First-principles data

| Compound | Space group | System | experiment | Method | Remark | Result |
|---|---|---|---|---|---|---|
| NbWS3Te | P3m1 | - | - | rVV10 | - | heat of formation -0.78 eV per atom |
| La3O4At | P4/mmm | - | - | SG4 | without LO-TO splitting | top zone-centre optical mode 504 1/cm |
| Sr2LaNbO6 | C2/m | - | - | HSE06 | - | calculated bandgap 4.72 eV |
| β-ZrSi | Cmcm | +1.2% uniaxial strain along [010] | - | r2SCAN | - | density of electronic states g(E) within roughly 0.2 eV on either side of the Fermi level 0.272 states/eV per atom; avg. Fermi velocity vF 5.177 10⁵ m/s; strain energy per atom 2.389 meV atom⁻¹; σ_uniaxial (tensile > 0) 3.576 GPa |
| B3N2P | Imm2 | - | - | SOGGA11 | - | K0 284 GPa |
| ScCuSi | P63/mmc | - | - | HSE06 | without LO-TO splitting | top zone-centre optical mode 350 1/cm |
| TiSi4C5 | Cm | - | - | HSE06 | - | density of electronic states g(E) within roughly 0.2 eV on either side of the Fermi level 0.200 states/eV per atom |
| RhIr2Al4 | R-3m | - | - | PBEsol | - | elastic stiffness constant C33 289.4 GPa; elastic stiffness constant C44 67.81 GPa; Poisson's ratio (Hill) 0.312; vL (polycrystal) 5.561 km s⁻¹; polycrystalline shear wave velocity 2.904 km s⁻¹; Debye temperature (elastic) 395.0 K |
| Ca5MgSSe5 | Cm | - | - | r2SCAN | - | density 3.648 g/cm3; average nearest-neighbour interatomic distance 2.840 Å; a 7.143 Å; lattice parameter b 12.35 Å; unit-cell edge length c 7.139 Å; ∠(a, c) of the conventional cell 109.7 ° |
| ZrSnO4 | Cmmm | at 4 GPa | - | optB88-vdW | - | lowest optical phonon frequency at Γ (imaginary shown as negative) 95.21 1/cm |
| ordered CdSe0.25Te0.75 | Pm | - | - | HSE06 | - | a 7.470 Å; lattice parameter b 4.564 Å; unit-cell edge length c 7.905 Å; density 5.615 g/cm3; average nearest-neighbour interatomic distance 2.753 Å; ∠(a, c) of the conventional cell 90.03 ° |
| BaAg2SiS4 | I222 | - | BaAg2SiS4 (I-42m): band gap 2.2 eV (powder, diffuse reflectance) | AM05 | - | calculated bandgap 0.84 eV |
| Mg2Cd3S3Se2 | R3m | +3% biaxial strain in the (0001) plane | - | optB88-vdW | - | V/N 26.9 Å^3/atom |
| TiCu2Ga | Fm-3m | - | - | TM | - | density of electronic states g(E) within roughly 0.2 eV on either side of the Fermi level 0.410 states/eV per atom; avg. Fermi velocity vF 5.070 10⁵ m/s |
| RhAl3 | Pm-3n | - | - | SevenNet-0 (machine-learned potential) | - | V/N 14.9 Å^3/atom |
| La2Ir2Ni | Immm | - | - | PBEsol | - | V/N 20.4 Å^3/atom |
| GaAlB2N4 | R3m | at 5 GPa | - | r2SCAN | - | V/N 8.2 Å^3/atom |
| Pb3Hf2O7 | I4/mmm | - | - | LDA | doubtful: it includes the strain energy of another functional's geometry | heat of formation -2.54 eV per atom |
| Pt3Ag2Cu | P-3m1 | - | - | PBEsol | - | heat of formation -0.08 eV per atom |
| Sn3As2Se6 | P-3 | - | - | PBEsol | - | density 5.414 g/cm3; average nearest-neighbour interatomic distance 2.588 Å; a 7.211 Å; unit-cell edge length c 6.674 Å; average nearest-neighbor distance for selenium atoms 2.446 Å |
| 3R-molybdenum disulfide | R3m | +1.5% uniaxial strain along [11-20] | - | BEEF-vdW | - | strain energy per atom 2.263 meV atom⁻¹; σ_uniaxial (tensile > 0) 2.580 GPa |
| LiCuInGaTe4 | I-4 | - | - | HSE06 | - | V/N 30.1 Å^3/atom |
| AgBC4P4 | P-43m | - | - | PBEsol+D3(BJ) | doubtful | hole conductivity effective mass (directional harmonic mean) 2.320 m_e |
| CoNbO3 | R-3 | - | - | SOGGA | - | heat of formation -1.82 eV per atom |